Simulation summary

With PBE+SOC, we obtain for tantalum hafnium nitride (TaHfN) in No. 129 a calculated energy gap of 0.00 eV.

Calculations on palladium nickel silicide (PdNiSi) in No. 156 (under uniaxial strain of +1.5% in the [1$\bar{1}$00] direction) with SevenNet-l3i5 (machine-learned potential) yield a volume per atom of 13.2 A^3/atom.

Calculations on Heusler LaAg$_2$In (+1.5% (110) biaxial strain) with MACE-MPA-0 (machine-learned potential) yield a strain energy per atom of 2.344 meV per atom and a mean in-plane stress (negative in compression) of 1.009 GPa.

With PBEsol, we obtain for stephanite (Ag$_5$SbS$_4$) (+1% (010) biaxial strain) a distance from sulfur to the furthest atom in its first coordination sphere of 2.886 Å and a strain perpendicular to the (010) plane of -1.194 %.

With LAK, we obtain for LuScIn2N4 in Cm (remark: doubtful) a hole effective mass (harmonic mean over directions) of 0.633 m_0.

With r2SCAN, we obtain for NiAs-type rhodium monotelluride a density of states within about 0.2 eV of the Fermi energy of 0.604 states/eV per atom and a ⟨v$_F$⟩ of 4.955 10⁵ m/s.

With PBEsol, we obtain for zirconium molybdenum nitride (ZrMoN$_2$) in No. 164 (ordered, space group P$\bar{3}$m1, 62% unlike pairs) a volume per atom of 10.9 A^3/atom.

Calculations on intermetallic Ni$_6$AuHg in No. 187 with PBEsol yield a density of states within about 0.2 eV of the Fermi energy of 1.413 states/eV per atom, a spin polarization P close to the Fermi level of -65.52 % and a maximum local spin moment of 0.408 μ_B.

Calculations on B2 CeMg in No. 221 with PBE (remark: doubtful) yield a net spin moment of 0.38 μB/atom.

Calculations on scandium aluminum nitride (ScAlN$_2$) in No. 8 (under uniaxial strain of +3% in the [001] direction, other dimensions fixed) with PBEsol (remark: doubtful) yield a hole effective mass (harmonic mean over directions) of 2.232 m_0.

As measured, Ni (fcc, Fm-3m) has a saturation moment per atom of 0.604 μB. With r2SCAN, we obtain for hcp nickel a net spin moment of 0.72 μB/atom.

With PBEsol, we obtain for In4Se3S in Pm-3m (+1.5% uniaxial strain along [111]) a density of states within about 0.2 eV of the Fermi energy of 0.505 states/eV per atom, a strain energy per atom of 0.357 meV per atom and an axial stress under uniaxial loading (tensile positive) of 0.453 GPa.

Calculations on tetragonal calcium titanate in No. 140 (-1.2% (001) biaxial strain) with PBEsol yield a strain energy per atom of 3.504 meV per atom and a mean in-plane stress (negative in compression) of -4.103 GPa.

Calculations on InGaSSe in R3m with r²SCAN+rVV10 yield a hole effective mass (harmonic mean over directions) of 0.323 m_0.

Calculations on ZrPtS4 in P2/m (+1% uniaxial strain along [001]) with PBE+D3(BJ) yield an a of 5.605 Å, a unit-cell parameter b of 3.607 Å, a cell parameter along the c axis of 5.891 Å, a mass density of 5.786 g cm⁻³, a mean distance to the closest neighbouring atom of 2.452 Å and a shortest S–neighbor distance in the first coordination shell of 2.422 Å.

With LDA, we obtain for In$_2$SeS in No. 160 (remark: without LO-TO splitting) a top zone-centre optical mode of 274 cm⁻¹.

Calculations on tungsten molybdenum silicide (WMoSi$_4$) in No. 12 (+1% (001) biaxial strain) with PBE yield a calculated energy gap of 0.00 eV.

With PBEsol, we obtain for K$_6$CSe in No. 187 (remark: doubtful) a mass density of 1.995 g cm⁻³.

When SnS (Pnma) is measured, the smallest direct gap is 1.39 eV (alpha-SnS, orthorhombic Pnma, single crystal, 27 K, spectroscopic ellipsometry). With HSE06, we obtain for α-SnS in Pnma a calculated lowest direct band-gap energy E$_{dir}$ of 1.566 eV.

Calculations on sodium lithium sulfide (Na$_2$LiS$_3$) in No. 38 (-2% (001) biaxial strain) with PBE yield a hole effective mass (harmonic mean over directions) of 0.888 m_0.

Calculations on V2SSeTe2 in P3m1 (on the lattice of Mo2SSeTe2) with PBE+D3(BJ) yield a mean distance to the closest neighbouring atom of 2.549 Å and an avg. NN distance at the V site (6 neighbors) of 2.561 Å.

Calculations on lanthanum yttrium chromium oxide (LaYCr$_2$O$_6$) in No. 146 with PBEsol yield a maximum local spin moment of 2.236 μ_B.

With LDA, we obtain for strontium hafnium tin oxide (Sr$_2$HfSnO$_6$) in No. 123 (under an applied pressure of 6 GPa) an a of 5.651 Å, a cell parameter along the c axis of 4.019 Å, a mass density of 7.354 g cm⁻³, a mean distance to the closest neighbouring atom of 2.164 Å, a shortest O–neighbor distance in the first coordination shell of 1.994 Å and a distance from oxygen to the furthest atom in its first coordination sphere of 2.009 Å.

With PBEsol, we obtain for double perovskite barium zinc tungstate (under uniaxial strain of -2.4% in the [110] direction) a lowest optical phonon frequency at Γ (imaginary shown as negative) of 86.48 cm⁻¹, a one-third of the trace of the high-frequency dielectric tensor of 5.003 and a n$_{avg}$ (long-wavelength limit, mean over directions) of 2.237.

With PBEsol, we obtain for yttrium scandium indium nitride (YSc$_2$InN$_4$) in No. 99 (-1.5% (001) biaxial strain) (remark: without LO-TO splitting) a top zone-centre optical mode of 596 cm⁻¹.

With GFN1-xTB (tight binding), we obtain for SnSi5Ge6 in C2 (+2% uniaxial strain along [010]) a volume per atom of 23.9 A^3/atom.

Calculations on gold silicide (Au$_3$Si) in No. 225 with LDA (remark: doubtful: it includes the strain energy of another functional's geometry) yield a formation energy per atom of 0.14 eV per atom.

Calculations on fergusonite lutetium tantalate in No. 15 with PBE yield a minimum pair distance r$_{min}$ around Ta sites of 1.879 Å.

Calculations on intermetallic AgAl in No. 6 (+1.5% (001) biaxial strain) with r2SCAN yield an a of 5.681 Å, a unit-cell parameter b of 2.979 Å, a cell parameter along the c axis of 7.887 Å, a mass density of 6.714 g cm⁻³, a mean distance to the closest neighbouring atom of 2.774 Å and a shortest Ag–neighbor distance in the first coordination shell of 2.714 Å.

With PBE, we obtain for Ruddlesden-Popper Sr$_2$HfO$_4$ (under uniaxial strain of +2% in the [100] direction) a cell parameter along the c axis of 12.76 Å, a mass density of 6.309 g cm⁻³, a mean distance to the closest neighbouring atom of 2.173 Å, a shortest O–neighbor distance in the first coordination shell of 2.053 Å, a distance from oxygen to the furthest atom in its first coordination sphere of 2.099 Å and a mean strain normal to the load axis of -0.368 %.

With SevenNet-l3i5 (machine-learned potential), we obtain for Li2VNbO6 in R-3 a VRH shear modulus G of 78.03 GPa, a VRH-averaged elastic modulus E of 196.9 GPa, an elastic constant C$_{11}$ of 236.0 GPa, an elastic constant C$_{12}$ of 68.04 GPa, an elastic constant C$_{13}$ of 99.84 GPa and an elastic constant C$_{33}$ of 234.7 GPa.

Calculations on SnSSe in No. 9 with r2SCAN yield a calculated lowest direct band-gap energy E$_{dir}$ of 1.944 eV.